Calculated properties

With r²SCAN+U, we obtain for CaV2O5 [Pmmn, orthorhombic] an energy of formation of -2.81 eV per atom.

With GGA-PBE, we obtain for BaSb2 [P21/m, monoclinic] a volume of 36.1 Å³ per atom. In experiments on it, the volume is 35.13 Å³/atom (diffraction).

With r2SCAN meta-GGA, we obtain for Cs2AgAs2O7 [Cm] a calculated least direct gap of 0.91 eV.

With r2SCAN meta-GGA, we obtain for SrCuP [P63/mmc, hexagonal] a volume of 20.7 Å³ per atom.

With r²SCAN+U, we obtain for Li3YMo2O6 [C2/m, monoclinic] a largest atomic moment of 1.72 μB, a magnetisation of 0.00 T and a lead of parallel spins over the best other order of -80 meV per magnetic atom.

Calculations on AlSiSe [R-3m, rhombohedral] with r²SCAN+rVV10 yield a density of 3.17 g/cm³ and a cohesive energy of 4.33 eV/atom.

With r2SCAN meta-GGA, we obtain for ScRuRhSb [F-43m, cubic] (spin polarisation off) a density of 9.46 g/cm³, a cohesive energy of 5.25 eV/atom and a states at Fermi level of 1.329 per eV per atom.

Calculations on NbNiB [Cmcm, orthorhombic] (compare: mixture) with RPBE against the same mixture yield an energy in RPBE above the mixture of its competing phases of -5 meV per atom.

With r²SCAN+U, we obtain for MgV2O3 [P63/mmc] a net moment of 0.00 μB per atom.

Calculations on MnV(BO3)2 [P-1, triclinic] with r²SCAN+rVV10 yield a density of 4.16 g/cm³, an energy above competing phases of 9 meV/atom and a cohesive energy of 6.34 eV/atom.

With r²SCAN+rVV10, we obtain for Nd4O5(O2)2 [C2/m, monoclinic] (remark: 4f moments left out) a largest atomic moment of 0.39 μB, a magnetisation of 0.00 T and a lead of parallel spins over the best other order of -2 meV per magnetic atom.

With r²SCAN+rVV10, we obtain for BaCu2ThSe4 [Cm, monoclinic] an energy of formation of -1.43 eV per atom.